At the r²SCAN+U level, SrLaMo2O8 (I-4) (temperature: 600 K) shows a frequency ω at which the normalized cumulative κL reaches 50% of 53 1/cm and a frequency ω at which the normalized cumulative κL reaches 90% of 182 1/cm.
According to r²SCAN, CaSbF5 (Cc) (remark: signs depend on the cell's orientation) has a Pockels tensor component r42 of 2.89 pm/V, a Pockels tensor component r33 of 2.10 pm/V, a Pockels tensor component r62 of -1.45 pm/V, a Pockels tensor component r53 of -1.31 pm/V, a Pockels tensor component r23 of 0.91 pm/V and a Pockels tensor component r11 of -0.43 pm/V.
According to HSE06 with spin–orbit coupling, hexagonal sodium antimonide (P6_3/mmc) has an intrinsic carrier conc. (T = 600 K) of 4e+15 cm^-3 and an intrinsic carrier conc. (T = 900 K) of 1.4e+17 cm^-3.
In experiments on CaWO4 (I41/a), the volume is 13.04 Å³/atom (298 K, diffraction). At the r²SCAN level, calcium tungstate (P2/c) shows a mean atomic volume of 12.7 Å^3/atom.
According to r²SCAN with spin–orbit coupling, Ir3Ge7 (Im-3m) (remark: The undoped crystal's own electrons and holes change the coefficient by 10 μV/K or more up to 10²¹ per cm³ at 300 K, up to 10²¹ at 600 K and up to 10²¹ at 900 K, and the second set's often at heavier doping and lower temperature too. Those values hang on the overlap, and on giving electrons and holes the same relaxation time. HSE06 gives these bands no gap) has an intrinsic carrier conc. (T = 300 K) of 3e+20 cm^-3, an intrinsic carrier conc. (T = 600 K) of 3.8e+20 cm^-3 and an intrinsic carrier conc. (T = 900 K) of 5.1e+20 cm^-3.
At the r²SCAN with spin–orbit coupling level, electrons in BaIrIn4 (Pmma) (remark: The undoped crystal's own electrons and holes change the coefficient by 10 μV/K or more up to 10²¹ per cm³ at 300 K, up to 10²¹ at 600 K and up to 10²¹ at 900 K, and the second set's often at heavier doping and lower temperature too. Those values, of which some even have their sign reversed, hang on the overlap, and on giving electrons and holes the same relaxation time. HSE06 gives these bands no gap) shows a Seebeck coefficient (1e+18 cm⁻³ doping, 900 K) of 16 μV K⁻¹, a Seebeck coefficient (1e+19 cm⁻³ doping, 900 K) of 16 μV K⁻¹, a Seebeck coefficient (1e+20 cm⁻³ doping, 900 K) of 16 μV K⁻¹ and a Seebeck coefficient (1e+21 cm⁻³ doping, 900 K) of 16 μV K⁻¹.
At the HSE06 with spin–orbit coupling level, holes in HgCd2Se2S (Cmc2_1) shows a highest power factor normalised by the relaxation time at 300 K with a Seebeck coefficient of magnitude no less than 100 microvolts per K of 5.6 ×10¹⁰ W/(m K² s) and a highest power factor normalised by the relaxation time at 600 K with a Seebeck coefficient of magnitude no less than 100 microvolts per K of 21 ×10¹⁰ W/(m K² s).
According to r²SCAN+rVV10, CsCdAuS2 (Cmme) (at 300 K) has a κL ∥ a (within one 100 nm grain) of 0.71 W m⁻¹ K⁻¹, a grain-interior phonon thermal conductivity parallel to b at 100 nm grain size of 0.44 W m⁻¹ K⁻¹ and a phonon thermal conductivity in the c direction inside one 100 nm grain of 0.90 W m⁻¹ K⁻¹.
According to HSE, the calcium 2p3/2 core state in Ba2CaS3 (Immm) has an EB measured from E_VBM of 344.46 eV.
According to r²SCAN, WSiO5 (C2/c) has a calculated Eg^dir of 2.89 eV and a bandgap calculated with spin–orbit coupling (SOC) of 2.83 eV.
At the r²SCAN+rVV10 level, AgInSnTe4 (I-4) (at 300 K) shows a frequency at 50% cumulative lattice thermal conductivity for 100 nm grains of 30 1/cm and a frequency at 90% cumulative lattice thermal conductivity for 100 nm grains of 50 1/cm.
According to r²SCAN+U, ZnCrP2O7 (P-1) (temperature: 600 K) has a median mean free path Λ of thermal energy carriers of 4.0 nm, a median speed of heat-carrying phonons of 3.1 km/s and a median τ of heat-carrying phonons of 1.3 ps.
At the r²SCAN with spin–orbit coupling level, holes in Ba2ScGaO5 (Imma) shows a highest power factor normalised by the relaxation time at 300 K of 10 ×10¹⁰ W/(m K² s), a highest power factor normalised by the relaxation time at 600 K of 24 ×10¹⁰ W/(m K² s) and a highest power factor normalised by the relaxation time at 900 K of 31 ×10¹⁰ W/(m K² s).
At the HSE06 with spin–orbit coupling level, Sc3OsC4 (C2/m) shows a σ/τ at zero doping and T = 300 K of 130 ×10¹⁸ per Ω m s, a σ/τ at zero doping and T = 600 K of 130 ×10¹⁸ per Ω m s and a σ/τ at zero doping and T = 900 K of 130 ×10¹⁸ per Ω m s.
According to r²SCAN with spin–orbit coupling, CsAgCl3 (I4/mmm) (remark: The undoped crystal's own electrons and holes change the coefficient by 10 μV/K or more up to 10²¹ per cm³ at 300 K, up to 10²¹ at 600 K and up to 10²¹ at 900 K, and the second set's often at heavier doping and lower temperature too. Those values, of which some even have their sign reversed, hang on the overlap, and on giving electrons and holes the same relaxation time. r2SCAN can close a real gap. HSE06 gives these bands no gap) has a σ/τ at zero doping and T = 300 K of 96 ×10¹⁸ per Ω m s, a σ/τ at zero doping and T = 600 K of 96 ×10¹⁸ per Ω m s and a σ/τ at zero doping and T = 900 K of 97 ×10¹⁸ per Ω m s.
According to r²SCAN, CaAl2As2O7 (R32) (temperature: 600 K) has a median mean free path Λ of thermal energy carriers of 10 nm, a median speed of heat-carrying phonons of 3.1 km/s and a median τ of heat-carrying phonons of 3.0 ps.